DFT results

When monoclinic Zn3SeTe2 (Cm) is calculated with PET-OMat-S+D3(BJ) (machine-learned potential), the E_f is -0.5 eV/atom.
When monoclinic Bi2Sb2STe2Se3 (Cm) is calculated with rVV10 (remark: doubtful: it includes the strain energy of another functional's geometry), the E_f is -0.3 eV/atom.
We ran optB88-vdW on trigonal Ag3Cd2Mg (P-3m1) (remark: doubtful: it includes the strain energy of another functional's geometry) and found that its E_f is -0.2 eV/atom.
We ran MACE-MPA-0 (machine-learned potential) on rhombohedral Al2GaLuO6 (R3) and found that its E_f is -3.0 eV/atom.
When hexagonal Ru2B3 (P63/mmc) is calculated with DFT (PBEsol), the E_f is -0.4 eV/atom.
We ran PET-OMat-S (machine-learned potential) on rhombohedral In7As2Sb5 (R3m) and found that its E_f is -0.1 eV/atom.
When W2MoSi6 (C222) is calculated with DFT (PBEsol), the E_f is -0.4 eV/atom.
When orthorhombic AuCuLi2O2 (Fmmm) is calculated with SevenNet-0 (machine-learned potential), the E_f is -1.1 eV/atom.
We ran rSCAN on orthorhombic Hg3AuS2 (Pmma) (remark: doubtful: it includes the strain energy of another functional's geometry) and found that its E_f is 0.0 eV/atom.
When orthorhombic GaIn2Sb3 (Imm2) is calculated with r2SCAN+rVV10 (remark: doubtful: it includes the strain energy of another functional's geometry), the E_f is -0.2 eV/atom.
When tetragonal CuMnAl2 (P4/mmm) is calculated with DFT (PBEsol) (remark: doubtful: it includes the strain energy of another functional's geometry), the E_f is -0.2 eV/atom.
We ran SevenNet-0 (machine-learned potential) on orthorhombic Ni2GeSi (Pmc21) and found that its E_f is -0.4 eV/atom.
When monoclinic GaAlIn8Sb10 (Cm) is calculated with MACE-MPA-0+D3(BJ) (machine-learned potential), the E_f is -0.1 eV/atom.
When spinel zinc rhodium oxide is calculated with DFT (PBE) (remark: doubtful), the E_f is -0.9 eV/atom.
When rhombohedral Ti3CdZnO8 (R3m) is calculated with DFT (PBEsol), the E_f is -2.5 eV/atom.
We ran DFT (PBE) on SiGe7 (R3) and found that its E_f is 0.2 eV/atom.
When monoclinic InAl3P2Sb2 (Cm) is calculated with DFT (PBE), the E_f is -0.3 eV/atom.
When Pd2SiGe (Pmc21) is calculated with DFT (PBE) (remark: doubtful: it includes the strain energy of another functional's geometry), the E_f is -0.5 eV/atom.
We ran DFT (PBE) on tetragonal NiPtCoFe (P4mm) (remark: doubtful: it includes the strain energy of another functional's geometry) and found that its E_f is 0.0 eV/atom.
When ScAg (Pm-3m) is measured, the formation enthalpy is -52.5 kJ/mol, or -0.272 eV/atom. When B2 ScAg (Pm-3m) is calculated with DFT (PBEsol), the E_f is -0.3 eV/atom.
We ran DFT (PBEsol) on rhombohedral HfZrPb2O6 (R3m) (remark: doubtful: it includes the strain energy of another functional's geometry) and found that its E_f is -2.6 eV/atom.
We ran DFT (PBEsol) on a 2D slab of CoCrS2Br2 (remark: doubtful: it includes the strain energy of another functional's geometry) and found that its E_f is -0.6 eV/atom.
As measured, MgCrO4 (phase not stated) has a formation enthalpy of -318.3 kcal/mol. When orthorhombic MgCrO4 (magnesium chromate) (Cmcm) is calculated with WC (remark: doubtful: it includes the strain energy of another functional's geometry), the E_f is -2.2 eV/atom.
When trigonal Ti2HfN3 (P-3m1) is calculated with DFT-LDA (remark: doubtful: it includes the strain energy of another functional's geometry), the E_f is -2.4 eV/atom.
We ran DFT (PBEsol) on a 2D slab of SnZrN2Cl2 and found that its E_f is -1.1 eV/atom.
When SrPbZrNbO6 (P2/m) is calculated with MACE-MPA-0 (machine-learned potential), the E_f is -2.7 eV/atom.
When monoclinic SiGe2N4 (P21/m) is calculated with DFT-LDA (remark: doubtful: it includes the strain energy of another functional's geometry), the E_f is -0.7 eV/atom.
As measured, InSb (F-43m) has a formation enthalpy of -30.5 kJ/mol. When zinc-blende indium antimonide is calculated with DFT (PBE), the E_f is -0.1 eV/atom.
When HfTiBN (R3m) is calculated with rSCAN (remark: doubtful: it includes the strain energy of another functional's geometry), the E_f is -1.3 eV/atom.
We ran r2SCAN meta-GGA on ZrSiGeO6 (P2) (remark: doubtful: it includes the strain energy of another functional's geometry) and found that its E_f is -2.7 eV/atom.
Experimentally, PtAl2 (Fm-3m) has a formation enthalpy of -252 kJ/mol (quoted from the de Boer and Pretorius compilations). We ran PET-MAD-S 1.6 (machine-learned potential) on fluorite-type PtAl2 (Fm-3m) and found that its E_f is -1.0 eV/atom.
When a 2D slab of Sn3GeTe2S2Se4 is calculated with r2SCAN meta-GGA (remark: doubtful: it includes the strain energy of another functional's geometry), the E_f is -0.2 eV/atom.